Computed values

| formula | symmetry | functional | remark | average volume per atom [Å^3/atom] | experiment |
|---|---|---|---|---|---|
| BaZnGe3 | I4mm | PET-OMat-S (machine-learned potential) | - | 23.4 | - |
| Al₄NiCoRu₂ | Cmmm | r2SCAN | - | 12.4 | - |
| GeO₂ | C2/m | r2SCAN | - | 9.8 | GeO2 (P42/mnm): volume = 9.20 Å³/atom (diffraction) |
| CoMn₃Mo₂ | R-3m | PET-OMat-S (machine-learned potential) | - | 12.2 | - |
| ZnTiO3 | Cmc21 | rigid-ion Morse (force field) | doubtful: it relaxed to a cell whose proportions differ from the given one's by over 8% | 10.3 | - |
| AlRbSe₂ | Ama2 | PET-MAD-S 1.6 (machine-learned potential) | - | 36.0 | - |
| Au₄Pd₂Ca | I4/mmm | PBEsol | - | 18.0 | - |
| Sn₂SrGe₂ | P-3m1 | r2SCAN | - | 28.1 | - |
| Sr4Ag | I4/m | r2SCAN | - | 45.0 | - |
| Ba2Sr6Ca | C2/m | PBEsol | - | 52.2 | - |
| AgNb₃ | Fm-3m | r2SCAN | - | 17.8 | - |
| MnCr₅Ta₆ | Immm | r2SCAN+rVV10 | - | 14.4 | - |
| Ir2PtAl3 | P4/mmm | PBEsol | - | 13.7 | - |
| Ni₂Pd₂TiHf₂As₄ | Pm | SG4 | - | 16.0 | - |
| SrO₂ | Immm | HSE06 | - | 15.3 | SrO2 (I4/mmm): volume = 13.76 Å³/atom (diffraction) |
| In2Al2SeS3 | Cm | PBEsol | - | 25.9 | - |
| ordered Cs₀.₂₅Rb₀.₇₅Se₃ | P1 | PBEsol | doubtful: it relaxed to a cell whose proportions differ from the given one's by over 8% | 31.7 | - |
| Nb₂TiZrSi₈ | C222 | PBEsol | - | 14.6 | - |
| Ni₄NbTi₃ | I4mm | HSE06 | - | 13.5 | - |
| PdNb₂Si₂ | P4/mbm | PBEsol | - | 14.9 | - |
| Pb₄Sr₂Te₃Se₃ | C2/m | PET-OMat-S (machine-learned potential) | - | 33.4 | - |
| InCd₃Ga₂Zr₁₀ | Fmm2 | r2SCAN | - | 21.5 | - |
| ordered In₀.₅Ga₀.₅Se | P4/mmm | MACE-MPA-0 (machine-learned potential) | - | 24.1 | - |
| BaSr2Au3O6 | C2/m | WC | - | 20.3 | - |